With PBEsol, we obtain for Al5As3Sb2 (space group Imm2) a longitudinal speed of sound in a polycrystal of 5.249 km/s, a transverse speed of sound in a polycrystal of 2.951 km/s and an elastic Debye temperature of 333.4 K. Calculations on hafnium oxysulfide (space group P4/nmm, no. 129) with r²SCAN yield a volume of 13.3 Å³/atom. Calculations on In3P2As (space group P-3m1) with PBEsol yield an elastic constant C33 of 114.3 GPa, an elastic constant C44 of 49.10 GPa, a Drude plasma energy (mean over directions) of 6.255 eV, a Drude plasma energy (in the basal plane) of 6.251 eV, a Drude plasma energy (along c) of 6.264 eV and a resistivity times mean free path, ρλ (mean over directions) of 10.74 10⁻¹⁶ Ω m². With PBEsol, we obtain for galena (lead sulphide) ([110] axis strained uniaxially by +0.5%) (remark: without LO-TO splitting) a highest zone-center phonon of 69 cm-1. Experimentally, unstrained PbS (Fm-3m) has a highest zone-centre phonon of 65 cm⁻¹ (at 300 K). Calculations on ZnPd$_{6}$Hf (space group P4/mmm, no. 123) with WC yield a density of states within about 0.2 eV of the Fermi level of 0.816 states/eV per atom. With r²SCAN, we obtain for PbPt$_{2}$Ti$_{2}$Si (space group P-4m2, no. 115) (remark: doubtful) an electron effective mass of 1.10 m_e. Calculations on Mg$_{2}$Cd$_{4}$Se$_{5}$Te (space group P3m1, no. 156) (at 0.5 gigapascals) with r2SCAN0 yield a volume of 28.5 Å³/atom. Calculations on In$_{2}$Cd$_{2}$Ag$_{2}$TeSe$_{5}$ (space group P1, no. 1) (cell parameters taken from Ag$_{2}$Zn$_{2}$In$_{2}$TeSe$_{5}$) with r²SCAN yield a lowest optical phonon at the zone centre (negative if imaginary) of 13.10 cm⁻¹. With SOGGA, we obtain for InSc$_{2}$YN$_{4}$ (space group P4/mmm, no. 123) (-1% isotropic strain within the (001) plane) (remark: without LO-TO splitting) a highest zone-center phonon of 542 cm-1. Calculations on Bi$_{2}$CdTe$_{2}$Se$_{2}$ (space group C2, no. 5) (cell parameters taken from CdIn$_{2}$Te$_{2}$Se$_{2}$) with HSE06 yield a mean distance to the nearest neighbour of 2.745 Å and a mean distance from the Bi site to its 4 nearest neighbours of 2.902 Å. Calculations on Fe5Pb (space group P-3m1) with PBEsol yield a magnetic moment of 1.92 μB/atom. Calculations on Al$_{2}$GaPN$_{2}$ (space group P3m1, no. 156) with PET-OMAD-S (machine-learned potential) yield an elastic constant C44 of 64.45 GPa, a Poisson's ratio (Hill average) of 0.293, a Vickers hardness (empirical estimate) of 10.04 GPa, a longitudinal speed of sound in a polycrystal of 7.734 km/s, a transverse speed of sound in a polycrystal of 4.184 km/s and an elastic Debye temperature of 586.5 K. With r²SCAN, we obtain for RbLiHgTe (space group F-43m) a volume of 32.3 Å³/atom. With SG4, we obtain for Ga$_{2}$Zn$_{3}$Se$_{6}$ (space group R3, no. 146) a computed smallest direct gap of 1.239 eV. With PET-MAD-S 1.6 (machine-learned potential), we obtain for Al$_{4}$Zn$_{3}$La$_{2}$Ag (space group P-4m2, no. 115) a lowest optical phonon at the zone centre (negative if imaginary) of 69.13 cm⁻¹. With MACE-MPA-0 (machine-learned potential), we obtain for Ni$_{3}$BaO$_{4}$ (space group Cmmm, no. 65) (remark: doubtful: it relaxed to a cell whose proportions differ from the given one's by over 8%) a lowest optical phonon at the zone centre (negative if imaginary) of 79.20 cm⁻¹. Calculations on Al2O3 (space group R3m) (-1.2% biaxial strain in the (10-10) plane) with rigid-ion Morse (force field) yield an energy relative to the unstrained cell of 2.334 meV/atom and a mean in-plane stress, positive in tension of -3.566 GPa. Calculations on ScGe2InSe5 (space group P3m1) with LDA yield a volume of 23.2 Å³/atom. With r²SCAN, we obtain for GaAl4Sb5 (space group I-4m2) (remark: doubtful) a mean electronic relative permittivity of 11.04 and a long-wavelength refractive index (mean over directions) of 3.322. With LDA, we obtain for Lu2C3N6 (space group R-3c) (-0.8% uniaxial strain along [1-100]) a computed band gap of 3.87 eV. Calculations on AlRbPH (space group P6$_{3}$mc, no. 186) with HSE06 yield a computed smallest direct gap of 3.462 eV. Calculations on molybdenum hemicarbide (space group P-3m1, no. 164) with SevenNet-l3i5 (machine-learned potential) yield a volume of 12.7 Å³/atom. Calculations on Ga3AsSb2 (space group P3m1) with GAM yield a volume of 29.3 Å³/atom. With OFR2, we obtain for cobalt disilicide (space group P4/mmm, no. 123) a density of states within about 0.2 eV of the Fermi level of 0.506 states/eV per atom, a mean Fermi velocity of 3.157 10⁵ m/s, a spin polarisation near the Fermi level of -52.49 % and a largest spin moment on one atom of 0.287 μB.